Calculated properties

At the hybrid DFT (HSE06) level, a neutral vacancy on the gallium sublattice in MgPt₂Ga (space group I4/mmm) (32-atom simulation cell, with respect to the elemental phases) (remark: doubtful: it includes the strain energy of another functional's geometry) shows a defect formation energy of 1.43 eV.
At the LDA (VWN) level, CrIr₃ (space group P6₃/mmc) shows a density of states within about 0.4 eV of the Fermi level of 0.874 states/eV per atom, a spin polarisation near the Fermi level of 12.35 % and a largest spin moment on one atom of 0.448 μB.
At the hybrid DFT (HSE06) level, the (112̄0) face of NbW₂AlN₄ (space group P3m1) (7.5 Å thick film) (remark: doubtful: it includes the strain energy of another functional's geometry) shows a surface energy of 1.30 J/m².
According to hybrid DFT (HSE06), the (010) face of Ag₃GaAl₂ (space group Pmmn) (13.1 Å thick film) has a work function of 4.06 eV.
According to DFT (LDA), the (010) face of Ca₃Ni₂Ga₄ (space group C2/m) (6.4 Å thick film) has a work function of 3.13 eV.
According to r2SCAN+rVV10, the (001) face of Ta₆Cr₅Mn (space group Immm) (13.0 Å thick film) has a work function of 4.85 eV.
At the SCAN level, Hg substituting for Ga in AgGaAl5 (space group P4/mmm) (1 in 4) shows a density of states within about 0.4 eV of the Fermi level of 0.376 states/eV per atom.
At the GW (G0W0 from r2SCAN) level, Sr₅CaO₆ (space group C2/m) shows a calculated widest gap near the Fermi level of 4.811 eV and a calculated gap between filled and empty levels of 4.811 eV.
According to HISS, perovskite samarium scandium oxide has a calculated band gap of 5.53 eV. In experiments on SmScO3 (Pnma), the band gap is 5.55 eV (film, ellipsometry).
According to PET-MAD-S 1.6+D3(BJ) (machine-learned potential), Rb₃Ag₃As₂ (space group R3̄m) has an elastic constant C44 of 11.26 GPa, a highest zone-centre vibration of the computed cell of 235.7 cm⁻¹, a Poisson's ratio (Hill average) of 0.331, a longitudinal speed of sound in a polycrystal of 2.734 km/s, a transverse speed of sound in a polycrystal of 1.374 km/s and an elastic Debye temperature of 149.2 K.
According to DFT-PBEsol, SrAg₂TeS (space group Cmcm) has an energy of formation of -0.74 eV per atom.
According to DFT (LDA), the (100) surface of Ag5Se2S (space group Imm2) (4.4 Å film) has a calculated band gap of 0.00 eV.
At the r2SCAN+rVV10 level, the (010) surface of Fe2P2O7 (space group P21/c) (9.8 Å film) shows a largest spin moment on one atom of 3.534 μB.
At the HSE06+D3(BJ) level, Pb substituting for As in β-As2Te3 (space group R-3m) (1 in 14) (remark: doubtful: it includes the strain energy of another functional's geometry) shows a substitution energy of -0.30 eV.
At the r2SCAN+SOC level, the (010) surface of Ti2IrSi2 (space group C2/m) (3.9 Å film) (remark: doubtful: it includes the strain energy of another functional's geometry) shows a surface energy of 2.29 J/m².
According to DFT-PBEsol, Mg₂YAu₂ (space group I4/mmm) has a density of states within about 0.2 eV of the Fermi level of 0.518 states/eV per atom, an elastic constant C11 of 80.76 GPa, an elastic constant C12 of 82.70 GPa, an elastic constant C13 of 66.52 GPa, an elastic constant C33 of 142.7 GPa and an elastic constant C44 of 24.71 GPa.
According to DFT-PBEsol, a silver-on-palladium substitution (site 2 of 2) in YPd₄P₂ (space group C2/m) (site fraction 1/16) has a density of states within about 0.4 eV of the Fermi level of 0.405 states/eV per atom.
At the DFT (r2SCAN) level, a neutral Au vacancy (4-fold site) in YAu2GaAl (space group P4/nmm) (30-atom cell) shows a density of states within about 0.4 eV of the Fermi level of 0.447 states/eV per atom.
At the r2SCAN+rVV10 level, a neutral vacancy on the arsenic sublattice (site 2 of 6) in InAl₇As₈ (space group Pmm2) (32-atom simulation cell, with respect to the elemental phases) shows a defect formation energy of 4.72 eV.
At the r2SCAN+SOC level, Heusler ZrCu₂In shows a density of states within about 0.2 eV of the Fermi level of 0.313 states/eV per atom and a mean Fermi velocity of 7.312 10⁵ m/s.
According to DFT-PBEsol, a neutral vacancy on the scandium sublattice in YSc₄ (space group C2/m) (30-atom supercell, Y-rich conditions) has a defect formation energy of 1.70 eV.
According to LDA+SOC, a tungsten-on-tin substitution in 2H-stannic sulfide (space group P3̄m1) (site fraction 1/9) has a net spin moment of the cell of 0.000 μB and a largest spin moment on one atom of 0.001 μB.
At the DFT-PBEsol level, the (100) face of Ba₂Au (space group I4/mcm) (11.8 Å thick film) shows a density of states within about 0.2 eV of the Fermi level of 0.806 states/eV per atom.
At the DFT-PBEsol level, InGa₅AlSb₇ (space group Cm) (widely separated impurity pair) shows an interaction energy of the pair (negative for attraction) of -0.015 eV.
According to hybrid DFT (HSE06), the (112̄0) face of Ru₂PtNiAl₄ (space group R3̄m) (8.4 Å thick film) (remark: doubtful) has a density of states within about 0.2 eV of the Fermi level of 0.298 states/eV per atom.
At the rev-vdW-DF2 level, MnNiSe₄ (space group C2/m) shows a net moment of 0.40 μB per atom.
At the DFT-PBEsol level, RuBC (space group Amm2) shows a bulk modulus of 310 GPa.
At the DFT (r2SCAN) level, Pd₂AsTe (space group P2₁/c) shows a lattice constant a of 8.255 Å, a lattice constant b of 6.547 Å, a lattice constant c of 5.883 Å, a density of 8.745 g/cm³, a mean distance to the nearest neighbour of 2.573 Å and a β of the conventional cell of 97.17 °.
At the rev-vdW-DF2 level, Al6Te7Se (space group Pm) shows a density of 5.074 g/cm³, a mean distance to the nearest neighbour of 2.699 Å, a lattice constant a of 7.010 Å, a lattice constant b of 3.995 Å, a lattice constant c of 13.46 Å and a β of the conventional cell of 100.0 °.
According to DFT (r2SCAN), the (100) face of Nb₂W₂Mo₃ (space group C2/m) (9.9 Å thick film) has a density of states within about 0.2 eV of the Fermi level of 0.766 states/eV per atom.
According to vdW-DF-C09, MnFe₂Co (space group P6̄m2) has a density of states within about 0.2 eV of the Fermi level of 1.415 states/eV per atom, a mean Fermi velocity of 2.661 10⁵ m/s and a largest spin moment on one atom of 0.001 μB.
At the SevenNet-0 (machine-learned potential) level, a tantalum-on-vanadium substitution (site 2 of 2) in V₄InC₂Sb (space group P6̄m2) (site fraction 1/16) shows a substitution energy of -0.24 eV.